Within PBEsol, TiVB2 (Pmc21) (1 + 1 superlattice) is found to have an average DOS within approximately ±0.4 eV of the Fermi level of 0.425 states/eV per atom. Within PBEsol+DMFT, magnesium cobalt platinum silicide (MgCoPtSi2) (C2/m) (1/1 superlattice) is found to have a largest long-lived d-shell local moment in the paramagnetic state of 0.185 μ_B, a largest instantaneous d-shell magnetic moment of 1.326 μ_B and a ratio of the quasiparticle effective mass to the band mass of 1.260. Experimentally, AgGaO2 (Pna21) has a volume of 13.59 Å³/atom (293 K, diffraction). α-AgGaO2 (R-3m) was studied in SevenNet-l3i5 (machine-learned potential), where its cell volume per atom equals 12.6 A^3/atom. Within PBEsol+D3, BaLiCuO2 (Imma) (1 + 1 superlattice) is found to have an electron effective mass m* of 0.48 m₀. WCrNi intermetallic (Imma) was studied in SCAN (remark: doubtful: it includes the strain energy of another functional's geometry), where its formation energy per atom equals 0.10 eV atom⁻¹. Within rigid-ion Morse (force field), ordered BaZr0.5Ti0.5O3 (Cmcm) (2/2 superlattice) is found to have a cell volume per atom of 13.7 A^3/atom. In the lab, AuAl (P21/m) shows a band gap of 0 eV (monoclinic B31, metallic, no gap). Within LDA, AuAl intermetallic (P2_1/m) is found to have a calculated bandgap energy of 0.00 eV. zirconium tungsten selenide (ZrWSe4) (R3m) (2/2 superlattice) was studied in rVV10, where its bulk modulus K equals 44 GPa. Zr2Sc2Co3Ga intermetallic (P4/mmm) (4/4 superlattice) was studied in PBEsol, where its density equals 6.796 g/cm³, its average nearest-neighbour interatomic distance equals 2.708 Å, its unit cell dimension a equals 3.097 Å, its cell length c equals 26.44 Å, its average bond length from Sc to its 13 closest atoms equals 2.869 Å and its average bond length from Zr to its 13 closest atoms equals 2.896 Å. Within PBEsol, barium indium tin hydride (BaInSnH) (P3m1) is found to have an electron effective mass m* of 0.04 m₀. Experimentally, SrNbO3 (Pnma) has a volume of 13.07 Å³/atom (diffraction). cubic perovskite SrNbO3 (Pm-3m) was studied in MACE-MPA-0 (machine-learned potential), where its cell volume per atom equals 13.6 A^3/atom. ordered Mg0.5Zn0.5O (P3m1) (3/3 superlattice) was studied in r2SCAN, where its arithmetic mean of the Voigt and Reuss shear moduli equals 46.44 GPa, its E_Hill equals 125.2 GPa, its Poisson's ratio (Voigt–Reuss–Hill average) equals 0.347, its longitudinal wave velocity of the polycrystalline aggregate equals 6.815 km/s, its transverse acoustic velocity vT in polycrystalline form equals 3.295 km/s and its Debye temperature (elastic) equals 484.2 K. Within PBEsol, TaRhCoCd intermetallic (I-4m2) is found to have a reflectance at 589 nm of 55.46 %, a RI at 589 nm of 3.286, an extinction coefficient k at 589 nm of 3.338 and a RI at 193 nm of 1.182. Within MACE-MPA-0 (machine-learned potential), ordered Ag2In0.5Ga0.5 (C2/m) (2/2 superlattice) is found to have a formation energy per atom of -0.04 eV atom⁻¹. YBiO4 (C2/c) was studied in HSE06, where its hole effective mass mh* harmonically averaged over directions equals 3.835 m₀. CGeSn (I4_1md) was studied in HSE06 (remark: doubtful: it relaxed to a cell whose proportions differ from the given one's by over 8%), where its average DOS within approximately ±0.4 eV of the Fermi level equals 0.254 states/eV per atom. Within r2SCAN, MgN2Si (Cm) (remark: doubtful) is found to have a hole effective mass mh* harmonically averaged over directions of 1.311 m₀. Within LDA, NiSiGe (P4/mmm) (2 + 2 superlattice) is found to have a formation energy per atom of -0.35 eV atom⁻¹. MgZrNi4 intermetallic (F-43m) was studied in PBEsol, where its density equals 7.483 g/cm³, its average nearest-neighbour interatomic distance equals 2.524 Å, its unit cell dimension a equals 6.775 Å and its average bond length from Ni to its 6 closest atoms equals 2.395 Å. Within LDA, zirconium telluride (ZrTe) (P-6m2) is found to have a calculated bandgap energy of 0.00 eV. Ca2Cu2LaScSe6 (P-1) (2/2 superlattice) was studied in r2SCAN (remark: doubtful), where its electron effective mass m* equals 0.62 m₀. Within PET-OMat-S (machine-learned potential), LiSeSmTe (R3m) (1/1 superlattice) is found to have an arithmetic mean of the Voigt and Reuss shear moduli of 16.52 GPa, an E_Hill of 42.81 GPa, a highest Γ-point phonon frequency of the simulation cell of 215.3 cm^-1, a Poisson's ratio (Voigt–Reuss–Hill average) of 0.296, a longitudinal wave velocity of the polycrystalline aggregate of 3.194 km/s and a transverse acoustic velocity vT in polycrystalline form of 1.720 km/s. Ba4PbP (P4/mmm) was studied in PBEsol, where its average DOS within approximately ±0.4 eV of the Fermi level equals 0.610 states/eV per atom, its arithmetic mean of the Voigt and Reuss shear moduli equals 9.69 GPa, its E_Hill equals 25.74 GPa, its stiffness matrix element C11 equals 39.33 GPa, its stiffness matrix element C12 equals 22.26 GPa and its stiffness matrix element C13 equals 12.25 GPa. Zr2V3W intermetallic (R-3m) was studied in HSE06, where its formation energy per atom equals 0.01 eV atom⁻¹. Sc6Ru4FeCo (Pmmm) (1 + 1 superlattice) was studied in AM05, where its net magnetic moment μ equals 0.14 μ_B/atom. TaTiIr10 intermetallic (Pmma) (2/2 superlattice) was studied in r2SCAN, where its average DOS within approximately ±0.4 eV of the Fermi level equals 0.705 states/eV per atom. ordered Ba0.5Sr0.5O (P-6m2) (1/1 superlattice) was studied in B1WC, where its calculated bandgap energy equals 4.00 eV. Within r2SCAN, ordered AgAuSn0.5Ge0.5O2 (C2) (1/1 superlattice) is found to have an electron effective mass m* of 0.55 m₀. ordered Ba0.5Sr0.5SnN2 (I-4) (1/1 superlattice) was studied in r2SCAN, where its cell volume per atom equals 17.8 A^3/atom. MgAu2Al intermetallic (P6_3/mmc) was studied in r2SCAN, where its cell volume per atom equals 17.8 A^3/atom. As measured, IrAl (Pm-3m) has a formation enthalpy of -185.5 kJ/mol (powder, direct synthesis calorimetry). Within PBEsol, B2 IrAl (Pm-3m) is found to have a formation energy per atom of -0.94 eV atom⁻¹. Within r2SCAN, KRbBr2F2 (Cmmm) (1 + 1 superlattice) is found to have an electron effective mass m* of 1.28 m₀.